Simulation summary

Cs2Ag4BrCl5 (space group Amm2) was studied in GGA-PBEsol, where its atomic volume equals 30 A^3/atom.
Cu3AgMo2Te8 (space group F222) was studied in rev-vdW-DF2, where its atomic volume equals 29 A^3/atom.
The (11-20) surface of YScAu2Ge2 (space group P3m1) (8.7 Å film) was studied in r2SCAN+D3(BJ)+SOC (remark: doubtful: it includes the strain energy of another functional's geometry), where its surface energy per unit area equals 1.6 J m-2.
Within HSEsol, the (11-20) La2AuZnSi2 surface (space group P-6m2) (6.4 Å film) is found to have a WF of 3.8 eV.
A neutral Sn-on-Se antisite (3-fold site) in Cr4SnSe8 (space group F-43m) (26-atom cell) was studied in r²SCAN, where its density of states within about 0.4 eV of the Fermi energy equals 0.192 states/eV per atom, its spin polarization around the Fermi energy equals -13.34 %, its total magnetization of the cell equals 26.08 μB and its max. atomic spin moment ms equals 3.323 μB.
Ca2CdSb2 (space group Pnma) was studied in SevenNet-0 (machine-learned potential), where its atomic volume equals 30 A^3/atom. As measured, Ca2CdSb2 (Pnma) has a volume of 29.25 Å³/atom (120 K, diffraction).
Within r²SCAN, the (001) La3NPSb surface (space group P2_1/m) (9.2 Å film) is found to have an average nearest-neighbour interatomic distance of 2.629 Å, a height difference between the highest and lowest nuclei in the film of 6.484 Å and a minimum distance between any two atoms of 2.168 Å.
the (110) Co5GaAl4 surface (space group P4/mmm) (6.0 Å film) was studied in HSE, where its computed electronic band gap equals 0.0 eV.
Within GGA-PBEsol, a nitrogen-for-oxygen substitution in a sheet of CrOCl (25% N) is found to have a total magnetization of the cell of 11 μB and a max. atomic spin moment ms of 2.663 μB.
Within r²SCAN, a neutral P interstitial in MgV2P2O10 (space group C2/m) (30-atom cell) is found to have a total magnetization of the cell of 7 μB and a max. atomic spin moment ms of 1.962 μB.
Within PBEsol+D3(BJ), the (11-20) InAl4P4As surface (space group R3m) (5.9 Å film) is found to have a valence band maximum below the vacuum level of 5.4 eV.
Na2CaMgBr6 (space group R3) was studied in HSE, where its effective mass of electrons equals 0.32 mₑ.